Computed values

| Compound | Symmetry | Theory | Bulk modulus [GPa] | observed |
|---|---|---|---|---|
| ScGa2CrO6 | R3, No. 146 | PBEsol | 206 | - |
| K2MgZrSeS3 | Pm, No. 6 | PBEsol | 47 | - |
| L12 triiron aluminide | Pm-3m, No. 221 | PBEsol | 180 | Fe3Al (Fm-3m): bulk modulus 147 GPa (sound velocities) |
| Nb5Ru6Pt | Immm, No. 71 | PBEsol | 261 | - |
| Hf2Pt2InSb | I-42d, No. 122 | PET-OMat-S (machine-learned potential) | 129 | - |
| HgZn2Se3 | Cc | PBEsol | 60 | - |
| ordered Ta0.8Nb0.2C | I4/m, No. 87 | PBEsol | 340 | - |
| V6Cr5Al | Immm, No. 71 | SevenNet-l3i5 (machine-learned potential) | 221 | - |
| HfIrSn | F-43m, No. 216 | PET-OMat-S (machine-learned potential) | 137 | - |
| ordered BaGaAlSe2.5S1.5 | P1, No. 1 | PET-OMAD-S+D3(BJ) (machine-learned potential) | 34 | - |
| ordered YTe0.5S0.5 | P63/mmc, No. 194 | PBEsol | 84 | - |
| Mg6STe5 | C2/m, No. 12 | PET-OMat-S (machine-learned potential) | 48 | - |
| Co2Ag | P-3m1, No. 164 | MACE-MPA-0 (machine-learned potential) | 153 | - |
| ordered Ga0.8Al0.2As0.6Sb0.4 | R3m, No. 160 | PET-OMat-S (machine-learned potential) | 52 | - |
| Cd3Y3Au2Ag | P-62m, No. 189 | MACE-MPA-0 (machine-learned potential) | 71 | - |
| Ru2Ni2Cu3 | R3m, No. 160 | PET-OMat-S (machine-learned potential) | 191 | - |